{"formula": "molybdenum(IV) telluride", "case": "two-dimensional structure, in-plane ε_xx = ε_yy = -1%", "xc": "DFT (LDA)", "electron affinity (EA) [eV]": 3.91}
{"formula": "Cs4SnGeBr12", "sg": "R-3m", "xc": "HSE06@PBE", "theoretical direct gap E_g,dir [eV]": 2.024}
{"formula": "Li3Ag3Sn2", "sg": "Pmm2", "xc": "DFT (PBE)", "cell volume per atom [Å³ per atom]": 18.4}
{"formula": "W5Co3Pt2", "sg": "P4/mmm", "case": "sheared by +4.5% between the [001] and [100] axes", "xc": "DFT (PBE)", "average distance from each atom to its closest neighbor [Å]": 2.618, "shortest Co–neighbor distance in the first coordination shell [Å]": 2.570, "longest Co bond length in the first coordination shell [Å]": 2.732}
{"formula": "SnSiGe2", "sg": "P3m1", "case": "ε = +2.4% along [11-20], all other strain components zero", "xc": "DFT (PBE)", "theoretical energy band gap [eV]": 0.00}
{"formula": "Fe2RuNi2", "sg": "I4mm", "xc": "PET-OMat-S (machine-learned potential)", "bulk modulus K [GPa]": 177}
{"formula": "Ba2NbZrO6", "sg": "P4/mmm", "xc": "DFT (PBEsol)", "mass per unit volume [g/cm3]": 6.506, "average distance from each atom to its closest neighbor [Å]": 2.223, "a-axis length [Å]": 4.134, "c-axis lattice parameter [Å]": 8.286, "mean distance between the niobium site and the 6 closest atoms [Å]": 2.052}
{"formula": "Cu2As2S3TeSe2", "sg": "Cm", "xc": "DFT (PBE)", "cell volume per atom [Å³ per atom]": 25.9}
{"formula": "HgZn4S5", "sg": "R3m", "xc": "DFT (r2SCAN)", "harmonic mean of the directional hole effective masses [m_e]": 0.538}
{"formula": "ScInN2", "sg": "Cm", "case": "sheared by +3.6% between the [001] and [010] axes", "xc": "DFT (PBE)", "strain energy E_s [meV per atom]": 2.413, "stress in shear [GPa]": 1.413}
{"formula": "SnAs", "sg": "Fm-3m", "case": "on the lattice of SnP", "xc": "DFT (PBEsol)", "DOS near E_F (about ±0.2 eV) [states/eV per atom]": 0.290, "Fermi-surface average of v_F [10⁵ m/s]": 15.77}
{"formula": "ZrPtS2Se2", "sg": "P2/m", "xc": "hybrid DFT (HSE06)", "theoretical direct gap E_g,dir [eV]": 1.396}
{"formula": "In3Ga2AlN6", "sg": "P3m1", "xc": "DFT (PBE)", "remark": "doubtful: the gap is so narrow that the bands may be inverted", "effective mass of electrons [m_e]": 0.08}
{"formula": "AgAuS", "sg": "Pnma", "xc": "AM05", "E_f [eV per atom]": 0.12}
{"formula": "brownmillerite Sr2In2O5", "sg": "Ima2", "xc": "MACE-MPA-0 (machine-learned potential)", "cell volume per atom [Å³ per atom]": 16.2, "experimental value": "volume 15.46 Å³/atom (diffraction)"}
{"formula": "Ba2HgB2O6", "sg": "R-3m", "xc": "DFT (PBE)", "remark": "doubtful", "harmonic mean of the directional hole effective masses [m_e]": 1.518}
{"formula": "SiSn", "sg": "P6_3mc", "xc": "DFT (r2SCAN)", "elastic modulus C13 [GPa]": 24.31, "elastic modulus C33 [GPa]": 145.1, "elastic modulus C44 [GPa]": 34.03, "Poisson's ratio (Voigt–Reuss–Hill average)": 0.226, "empirical-model Hv [GPa]": 6.398, "longitudinal wave speed c_L in a polycrystal [km/s]": 5.167}
{"formula": "FeCoPtNi", "sg": "Pmmm", "case": "-0.75% (001) biaxial strain", "xc": "EAM (force field)", "strain energy E_s [meV per atom]": 0.580, "average in-plane normal stress (+ tensile, − compressive) [GPa]": -1.051}
{"formula": "wurtzite aluminium antimonide", "case": "+2.4% biaxial strain in (0001), no Poisson relaxation", "xc": "HSE06@PBE", "theoretical energy band gap [eV]": 1.18, "experimental value": "unstrained AlSb (sphalerite, F-43m): band gap 1.6 eV (298 K)"}
{"formula": "rutile SnO2", "sg": "P42/mnm", "xc": "DFT (PBE)", "remark": "without LO-TO splitting", "highest Γ-point phonon frequency [1/cm]": 707, "experimental value": "highest zone-centre phonon 776 cm⁻¹ (rutile, single crystal, B2g, Raman)"}
{"formula": "GeSi2O6", "sg": "C222", "case": "-1% uniaxial strain along [001]", "xc": "DFT (LDA)", "theoretical direct gap E_g,dir [eV]": 4.708}
{"formula": "WGeSi", "sg": "Cm", "case": "under uniaxial strain of +2% in the [010] direction", "xc": "SevenNet-0 (machine-learned potential)", "strain energy E_s [meV per atom]": 3.187, "uniaxial stress σ (positive in tension) [GPa]": 3.525}
{"formula": "YSc2AlN4", "sg": "Cm", "xc": "PET-OMAD-S (machine-learned potential)", "arithmetic mean of the Voigt and Reuss shear moduli [GPa]": 126.6, "Young's modulus (Voigt–Reuss–Hill average) [GPa]": 306.7, "Poisson's ratio (Voigt–Reuss–Hill average)": 0.211, "longitudinal wave speed c_L in a polycrystal [km/s]": 8.493, "transverse elastic wave velocity in the polycrystal [km/s]": 5.140, "Debye characteristic temperature from elastic data [K]": 752.9}
{"formula": "HfZr3O8", "sg": "P-4m2", "case": "ε = +2.4% along [110], all other strain components zero", "xc": "HSE06@PBE", "theoretical energy band gap [eV]": 5.93}